ZnCd₂SeTe₂ (#44) was studied in DFT (PBE), where its volume per atom equals 31.8 Å^3/atom. TiGeSiO₆ (#3) (ε_[001] = -2.4%, uniaxial) was studied in DFT (PBEsol), where its volume per atom equals 16.6 Å^3/atom. Within PET-OMAD-S (machine-learned potential), V₃Ga₃N₈ (#174) is found to have a volume per atom of 12.8 Å^3/atom. Within optB88-vdW, LiPN₂ (#122) ((001) in-plane biaxial strain of -0.5%) is found to have a volume per atom of 9.4 Å^3/atom. In experiments on unstrained LiPN2 (I-42d), the volume is 9.31 Å³/atom (diffraction). Within DFT (PBE), IrPtSi (#216) is found to have a volume per atom of 17.2 Å^3/atom. Within optB88-vdW, ordered Sc₀.₅Ga₀.₅N (#166) is found to have a volume per atom of 10.6 Å^3/atom. Within DFT (PBEsol), Ga₂PtIrSc₄ (#166) ((0001) in-plane biaxial strain of +1.6%) is found to have a volume per atom of 17.8 Å^3/atom. Within rev-vdW-DF2, Hf2SnSe6 (P-3m1) is found to have a volume per atom of 25.4 Å^3/atom. Within ADP (force field), Cu (Fm-3m) (at 6 GPa) is found to have a volume per atom of 11.3 Å^3/atom. Experiment gives Cu (Fm-3m) at ambient pressure a volume of 11.81 Å³/atom (diffraction). Within DFT (PBEsol), InAgLi₂ (#225) is found to have a volume per atom of 16.4 Å^3/atom. In the lab, InAgLi2 (F-43m) shows a volume of 17.74 Å³/atom (diffraction). Within DFT (PBEsol), HfRbCsF₆ (#156) is found to have a volume per atom of 18.3 Å^3/atom. Within DFT (PBE), Ni16Cd6Ge7 (Fm-3m) is found to have a volume per atom of 13.5 Å^3/atom.